Crystal & Symmetry & System & Theory & Remark & Volume [Å³/atom] & expt. \\
\hline
Se2S & C2 & +0.5% isotropic strain within the (010) plane & r2SCAN+D3(BJ) & doubtful: it relaxed to a cell whose proportions differ from the given one's by over 8% & 26 & - \\
tetragonal YNbO4 & I41/a & - & HSE06 & - & 12 & YNbO4 (C2/c): volume = 12.36 Å³/atom (diffraction) \\
BeZn3S4 & P-43m & +1.6% uniaxial strain along [001] & r2SCAN+D3(BJ) & - & 18 & - \\
Cd3HgZn2Te6 & P3m1 & external pressure of 1 GPa & r²SCAN & - & 32 & - \\
ordered Ge0.625Si0.375 & Cm & +1% isotropic strain within the (010) plane & HSE06 & - & 22 & - \\
beryllium monoxide (BeO) & P63/m & external pressure of 1.5 GPa & SG4 & - & 8 & BeO (P63mc) at ambient pressure: volume = 6.90 Å³/atom (diffraction) \\
clinopyroxene magnesium metagermanate & C2/c & - & rigid-ion Morse (force field) & - & 12 & volume = 10.88 Å³/atom (293 K, diffraction) \\
In2GaAsSb2 & P-4m2 & external pressure of 4 GPa & HISS & - & 28 & - \\
Cu2ScAlO4 & R-3m & superlattice period 1 + 1 & PBEsol & - & 11 & - \\
YPdLi4 & F-43m & - & HSE06 & - & 17 & - \\
SrCaCo4Ge4 & Cmmm & - & r²SCAN & - & 17 & - \\
Rb3BAs2 & C2/c & external pressure of 3 GPa & r2SCAN+rVV10 & - & 30 & Rb3BAs2 (C2/c) at ambient pressure: volume = 34.62 Å³/atom (diffraction) \\
Li2MgBrCl3 & Amm2 & - & HSE06 & - & 21 & - \\
Mg2CdZnS4 & Cm & - & PBEsol & - & 22 & - \\
Hf2PdNi3Al2 & P-4m2 & - & HSE06 & - & 15 & - \\
Sc3Zr & Pm-3m & - & r²SCAN & - & 24 & - \\